TiNbAlC [P-3m1, No. 164], P-3m1 ordering, 17% unlike pairs
functional: WC
remark: doubtful: it includes the strain energy of another functional's geometry
total energy minus that of the P-3m1 configuration in which 0% of pairs are unlike: -8.076 meV atom⁻¹

WSTe [P-6m2, No. 187]
functional: PBE+D3(BJ)
volume: 20.4 Å3/atom

K3NaTe2O6 [P-3]
functional: PBE+D3(BJ)
hole effective mass (harmonic mean over directions): 1.914 m_e

SmHfSi [I4/mmm, No. 139]
functional: PBE
volume: 23.9 Å3/atom

TiTaGeSi3 [C222, No. 21]
functional: PBEsol
volume: 14.4 Å3/atom

cubic SrSnO3 [Pm-3m]
functional: PBEsol
volume: 13.9 Å3/atom
experiment: SrSnO3 (Pnma): volume = 13.13 Å³/atom (diffraction)

Cu4S2TeSe [P-6m2, No. 187]
functional: PBEsol
volume: 16.2 Å3/atom

InCuOTe [Pmm2, No. 25]
functional: PBE
lowest zone-centre optic mode frequency (negative when imaginary): 24.35 cm⁻¹

cadmoselite (cadmium selenide)
functional: PET-MAD-S 1.6+D3(BJ) (machine-learned potential)
E_f: -0.74 eV per atom
experiment: formation enthalpy = -136 kJ/mol (hexagonal)

copper(II) selenide (CuSe) [P4/nmm, No. 129]
functional: PBEsol+D3(BJ)
remark: doubtful: it includes the strain energy of another functional's geometry
E_f: -0.02 eV per atom
experiment: CuSe (α, P63/mmc): formation enthalpy = -39.5 kJ/mol (298.15 K, direct synthesis calorimetry)

Pb2FeNbO6 [P4/mmm], -1.6% biaxial strain in the (001) plane
functional: r²SCAN
net spin moment: 0.47 μB/atom

AlB2-type lutetium disilicide, (0001) plane strained biaxially by +0.5%
functional: PBE+D3
D(E) averaged from about 0.2 eV below to about 0.2 eV above EF: 0.538 states/eV per atom
Fermi velocity averaged over the Fermi surface: 6.990 10⁵ m/s
E_strain: 0.268 meV atom⁻¹
direction-averaged in-plane stress σip (positive for tension): 0.877 GPa

BaBiO2Cl [Cmcm, No. 63]
functional: PBE0@PBE
calculated band-gap energy: 5.22 eV
experiment: band gap = 3.71 eV (powder, UV-vis diffuse reflectance)

InNbP2I2 [P2/m, No. 10], at 4.5 GPa
functional: PBE+D3(BJ)
volume: 23.4 Å3/atom

Na2AgSn [P6_3/mmc, No. 194]
functional: PBEsol
D(E) averaged from about 0.2 eV below to about 0.2 eV above EF: 0.559 states/eV per atom

Cs2FeGaS4 [C2, No. 5], (001) plane strained biaxially by -3%
functional: WC
remark: doubtful
hole effective mass (harmonic mean over directions): 2.921 m_e

NaSr2SiCl [P4mm, No. 99]
functional: LDA
remark: doubtful: it includes the strain energy of another functional's geometry
E_f: -0.77 eV per atom

Fe7CoPdNi5 [P4mm, No. 99], biaxially strained by -1.5% in the (001) plane, cell otherwise fixed
functional: PBEsol
net spin moment: 1.59 μB/atom

Al5PAs2Sb2 [R3m, No. 160]
functional: PBE
volume: 25.7 Å3/atom

TaNbC2 [P-6, No. 174], biaxially strained by +2.4% in the (0001) plane, cell otherwise fixed
functional: PET-OMat-S (machine-learned potential)
E_strain: 23.97 meV atom⁻¹
direction-averaged in-plane stress σip (positive for tension): 12.56 GPa

B1 chromium nitride
functional: PBE
remark: not the ground state; doubtful
compression modulus: 214 GPa
experiment: bulk modulus = 257 GPa (powder, 300 K, synchrotron X-ray diffraction in a large-volume press)

Ba2ZrTiO6 [Fm-3m, No. 225], at 7.5 GPa
functional: HSE06
calculated direct band gap: 3.940 eV

InGa3Te2Se2 [P3m1], -1% biaxial strain in the (0001) plane
functional: PET-OMat-S+D3(BJ) (machine-learned potential)
volume: 27.9 Å3/atom

Mo3ReS8 [Imm2, No. 44]
functional: GFN1-xTB (tight binding)
remark: doubtful: it relaxed to a cell whose proportions differ from the given one's by over 8%
volume: 17.7 Å3/atom